DFT results

Within r2SCAN, V_In[0] in InGaAl2N4 (indium gallium aluminum nitride) (I-42m) (40 atoms/cell) is found to have a total spin magnetic moment of the cell of 3 Bohr magnetons and a highest spin moment of any atom of 0.540 Bohr magnetons.
Within GAM, a (010) slab of K3Na2I5 (potassium sodium iodide) (Immm) (10.3 Å thick film) (remark: doubtful: it includes the strain energy of another functional's geometry) is found to have a γ_surf of 0.09 J/m^2.
A (11-20) slab of Ga2Al2N3P (R3m) (8.2 Å thick film) was studied in HSE06, where its CBM depth below vacuum equals 3.46 eV.
Within HISS, a (001) slab of MoSi2 (molybdenum silicide) (Pnma) (16.7 Å thick film) is found to have an electron work function of 3.68 eV. In experiments on MoSi2 (I4/mmm), the work function is 4.73 eV.
A (010) slab of Ga2AlP3 (gallium aluminum phosphide) (Cc) (5.8 Å thick film) was studied in HSE06, where its valence band maximum below the vacuum level equals 5.95 eV.
W_Nb in YNb2Pd9 intermetallic (P4/mmm) (1 out of 8) was studied in PBEsol, where its electronic density of states near the Fermi level (within about 0.4 eV) equals 0.888 states/eV per atom.
Within LDA, Sn3Ge4 (tin germanide) (C2/m) (remark: doubtful: it includes the strain energy of another functional's geometry) is found to have a formation energy from the elements of 0.06 eV/atom.
The (10-11) surface of SrRu2O6 (P63/mcm) (4.1 Å film) was studied in WC (remark: doubtful: the gap is so narrow that the bands may be crossed or inverted), where its theoretical minimum direct band gap equals 0.135 eV. When bulk SrRu2O6 (P-31m) is measured, the band gap is 0.4 eV (single crystal, 10 K, Ru L3 RIXS).
BaAl2S4 (barium aluminum sulfide) (I422) was studied in HSE06 (remark: doubtful), where its hole effective mass (harmonic mean over directions) equals 1.702 m_0.
Within PET-MAD-S 1.6 (machine-learned potential), Pt5Se2S2 (Pc) is found to have a Voigt–Reuss–Hill shear modulus of 55.97 GPa, a Young's modulus E in the Hill approximation of 148.1 GPa, a maximum zone-centre phonon frequency ω_max of the modelled cell of 341.8 cm⁻¹, an energy relative to the composition-weighted average of Pt5Se4 and Pt5S4 in their P21/c forms of 3.473 meV atom⁻¹, a νH of 0.323 and a polycrystalline P-wave velocity of 4.161 km s⁻¹.
B_P in PdP3 (palladium phosphide) (Im-3) (1 out of 24) was studied in PBEsol, where its energy of substitution equals 1.14 eV.
MoRhCo2 (P3m1) was studied in r2SCAN+rVV10 (remark: doubtful: it includes the strain energy of another functional's geometry), where its formation energy from the elements equals 0.11 eV/atom.
Within vdW-DF-cx, AlN (P42/mnm) is found to have a B0 of 179 GPa. When AlN (wurtzite, P63mc) is measured, the bulk modulus is 210.4 GPa (derived from measured elastic constants).
Within r2SCAN, N_i[0] in W5Mo3 intermetallic (R32) (32 atoms/cell) is found to have an electronic density of states near the Fermi level (within about 0.4 eV) of 0.517 states/eV per atom.
Within PBEsol, a (110) slab of Ta5W3 intermetallic (P4/mmm) (11.4 Å thick film) is found to have an electronic density of states near the Fermi level (within about 0.2 eV) of 0.887 states/eV per atom.
Within r2SCAN, V_Pd[0] (next to 3 Cu, 1 Ni and 8 Pd) in Pd6NiCu intermetallic (C2/m) (32-atom cell, chemical potentials of the pure elements) is found to have an E_f of 1.29 eV.